Computed values

Within PBEsol, FeB-type NiY ((001)-plane biaxial strain: -0.8%) is found to have an a of 6.978 Å, a b-axis lattice constant of 4.041 Å, a cell parameter along the c axis of 5.445 Å, a density ρ of 6.385 g/cc, a mean NN distance of 2.654 Å and a minimum first-shell coordination distance d_min of Y of 2.829 Å. When NiY (Pnma) is measured, a = 7.12 Å (single crystal, single-crystal rotation and Weissenberg X-ray photographs, on the paper's own axes). Within PBE+U, CoF11LiTi2 (space group No. 12) is found to have an a of 8.662 Å, a b-axis lattice constant of 6.417 Å, a cell parameter along the c axis of 7.520 Å and a lattice angle β of the conventional cell of 116.5 °. Within PBEsol, AlBNP (space group No. 160) ((0001)-plane biaxial strain: -1%) is found to have an a of 3.127 Å, a cell parameter along the c axis of 15.94 Å, a density ρ of 3.055 g/cc, a mean NN distance of 1.758 Å, a minimum first-shell coordination distance d_min of N of 1.589 Å and a longest N–neighbour distance in the first coordination sphere of 1.589 Å. Within PBEsol, cubic BaTiO3 (space group Pm-3m) is found to have an a of 3.973 Å, a density ρ of 6.176 g/cc, a mean NN distance of 2.151 Å, a minimum first-shell coordination distance d_min of O of 1.986 Å and a longest O–neighbour distance in the first coordination sphere of 1.986 Å. In the lab, it shows a = 4.018 Å (cubic perovskite, above 120 C) and a density of 6 g/cm³ (cubic perovskite).